Computed values

According to PBE, Ti5NbC3N3 (P3m1) (-3% uniaxial strain along [1-100]) has a volume of 9.9 A^3/atom.

According to PBEsol, orthorhombic ordered Na₀.₂₅Li₀.₇₅H (Pmmm) ((100) in-plane biaxial strain of +1.5%) has a volume of 9.8 A^3/atom.

At the PBE level, Sn3GeSi2 (Imm2) shows a volume of 28.5 A^3/atom.

According to SevenNet-0 (machine-learned potential), orthorhombic MgCuPCl (Pmm2) (uniaxial [100] strain of +0.75%) has a volume of 21.2 A^3/atom.

At the PBEsol level, orthorhombic HfNb₂MoSi₄ (Pmmm) (at p = 10 GPa) shows a volume of 14.7 A^3/atom.

According to PET-MAD-S 1.6 (machine-learned potential), orthorhombic Y₂In₂AlN₅ (Imm2) (at p = 3 GPa) has a volume of 12.4 A^3/atom.

According to PET-OMat-S (machine-learned potential), C14 Laves phase TiFe₂ (P6₃/mmc) ((0001) in-plane biaxial strain of -1.6%) has a volume of 12.4 A^3/atom. Experiment gives unstrained TiFe2 (P63/mmc) a volume of 13.00 Å³/atom (diffraction).

According to PBEsol, tetragonal RuCuAl₄ (P4/mmm) has a volume of 16.4 A^3/atom.

At the LAK level, cubic NiSi₂ (Fm-3m) shows a volume of 13.3 A^3/atom. When it is measured, the volume is 13.17 Å³/atom (diffraction).

According to r²SCAN, rhombohedral AlSb (R-3m) has a volume of 22.6 A^3/atom. Measurements on AlSb (F-43m) find a volume of 28.86 Å³/atom (diffraction).

According to r²SCAN, monoclinic Cs₄As₃Cl₃ (Cm) has a volume of 42.3 A^3/atom.

At the PBEsol level, TaNbMo2C2 (P3m1) shows a volume of 13.0 A^3/atom.

According to PET-OMAD-S (machine-learned potential), AuSbTe2 (R3m) (-1.5% biaxial strain in the (11-20) plane) has a volume of 26.0 A^3/atom.

According to LDA, rhombohedral Zn₂SbBr (R3m) has a volume of 27.4 A^3/atom.

According to PBE, tetragonal ordered SrZr₀.₅Ti₀.₅O₃ (I4/m) (at p = 1.5 GPa) has a volume of 13.2 A^3/atom.

According to PBEsol, SnHg4SeTe4 (R3m) has a volume of 26.9 A^3/atom.

According to r²SCAN, monoclinic ordered In₀.₇₅Al₀.₂₅N (Pc) has a volume of 14.1 A^3/atom.

At the PBE+D3(BJ) level, monoclinic ZrSnS₄ (P2/m) shows a volume of 22.3 A^3/atom.

At the PBE level, cubic In (Pm-3m) shows a volume of 29.0 A^3/atom. In the lab, In (I4/mmm) shows a volume of 26.14 Å³/atom (diffraction).

At the PBE level, hexagonal Ti₁₀Co₃Sb₃ (P-62m) shows a volume of 16.6 A^3/atom.

According to MACE-MPA-0 (machine-learned potential), monoclinic ordered In₀.₅Ga₀.₅AlS₃ (Cm) has a volume of 25.2 A^3/atom.

According to PBE+U, cubic Mg₃Sc (Pm-3m) has a volume of 23.1 A^3/atom.

At the PBE+D3 level, Ag2In (Pmm2) (+1.2% biaxial strain in the (100) plane) shows a volume of 19.6 A^3/atom.

According to MACE-MPA-0 (machine-learned potential), tetragonal FeRu₃Zn₂Ge₂ (I4mm) has a volume of 13.7 A^3/atom.